TiNbZn2 (space group P4/mmm) was studied in PBEsol, where its volume equals 15.1 Å³/atom.
tungsten diphosphide (space group Cmc21) was studied in r2SCAN+SOC, where its volume equals 14.8 Å³/atom. As measured, it has a volume of 14.64 Å³/atom (diffraction).
V2Ni4Al3Ga3 (space group I4/mmm) was studied in MACE-MPA-0 (machine-learned potential), where its volume equals 12.8 Å³/atom.
Ga4B2As3Sb3 (space group P3m1) (+1% biaxial strain parallel to (0001)) was studied in N12, where its volume equals 22.7 Å³/atom.
Within HSE06, double half-Heusler Ti2Ni2InSb is found to have a volume of 17.0 Å³/atom.
ω-columbium was studied in HSE06, where its volume equals 18.2 Å³/atom. Experimentally, Nb (Im-3m) has a volume of 17.98 Å³/atom (diffraction).
Within MACE-MPA-0 (machine-learned potential), Al4NSb3 (space group I-42m) is found to have a volume of 23.4 Å³/atom.
GaB2P3 (space group P3m1) (+0.8% biaxial strain parallel to (0001)) was studied in WC, where its volume equals 14.5 Å³/atom.
ZnO (space group R3m) (+3% uniaxial strain along [0001]) was studied in PET-OMat-S (machine-learned potential), where its volume equals 12.6 Å³/atom. Experiment gives unstrained ZnO (P63mc) a volume of 11.80 Å³/atom (diffraction).
Within PBEsol, GaAl4P5 (space group I-4) is found to have a volume of 20.4 Å³/atom.
Within r2SCAN, MoNAs (space group C2/m) is found to have a volume of 13.9 Å³/atom.
Rb2H2Te (space group C2/c) (+0.8% biaxial strain parallel to (100)) was studied in PET-OMat-S (machine-learned potential), where its volume equals 32.3 Å³/atom.